Simulation summary

Calculations on GaSb (space group R-3m) with LAK yield a calculated smallest direct gap of 0.609 eV. Experimentally, GaSb (F-43m) has a band gap of 0.67 eV (direct).

With GW (G0W0@PBE), we obtain for rhombohedral PbZrO3 (space group R3m) a calculated smallest direct gap of 3.793 eV.

With HSE06@PBE, we obtain for magnesium sulfide (space group P63mc, No. 186) a calculated smallest direct gap of 4.362 eV.

Calculations on SnSi5C6 (space group Pm) (+1.5% biaxial strain in the (001) plane, other dimensions held) with PBE0@PBE yield a calculated smallest direct gap of 2.708 eV.

Calculations on 2H-aluminum nitride (+2.4% [11-20] uniaxial strain) with WC yield a calculated smallest direct gap of 3.806 eV. Measurements on unstrained AlN (wurtzite, P63mc) find a band gap of 6.2 eV (298 K).

With LDA+SOC, we obtain for InGaSe2 (space group R3m) (remark: doubtful: the gap is so narrow that the bands may be crossed or inverted) a calculated smallest direct gap of 0.132 eV.

Calculations on Ga2AlAs3 (space group Imm2, No. 44) with PBEsol+D3(BJ) yield a calculated smallest direct gap of 0.633 eV.

With HSE06, we obtain for PbHgSe2 (space group P3m1, No. 156) a calculated smallest direct gap of 1.272 eV.

With PBE0@PBE, we obtain for BaSnZr2O6 (space group Pmm2, No. 25) ((001) plane strained biaxially by -1%) a calculated smallest direct gap of 4.959 eV.

With LDA, we obtain for Pb2AlTaO6 (space group P4/mmm, No. 123) a calculated smallest direct gap of 1.296 eV.

Calculations on CaCdF4 (space group P4/mmm, No. 123) (same cell size and shape as CaMgF4) with GW (G0W0@PBE) yield a calculated smallest direct gap of 7.773 eV.

Calculations on Ge3Si3N8 (space group Cc, No. 9) ((100) plane strained biaxially by +2%) with HSE06@PBE yield a calculated smallest direct gap of 4.433 eV.

With LDA, we obtain for fluorite cadmium fluoride (at a pressure of 1.5 GPa) a calculated smallest direct gap of 3.429 eV. Experiment gives CdF2 (Fm-3m) at ambient pressure a smallest direct gap of 8.4 eV.

With GW (G0W0@PBEsol), we obtain for GeHfO4 (space group Cmmm, No. 65) a calculated smallest direct gap of 3.196 eV.

With PBE0@PBE, we obtain for MgZnHgTe3 (space group Imm2, No. 44) ((001)-plane biaxial strain: +2%, cell clamped out of plane) a calculated smallest direct gap of 1.960 eV.

With PBE0@PBE, we obtain for Mg3N2O8 (space group P21/c) a calculated smallest direct gap of 7.965 eV.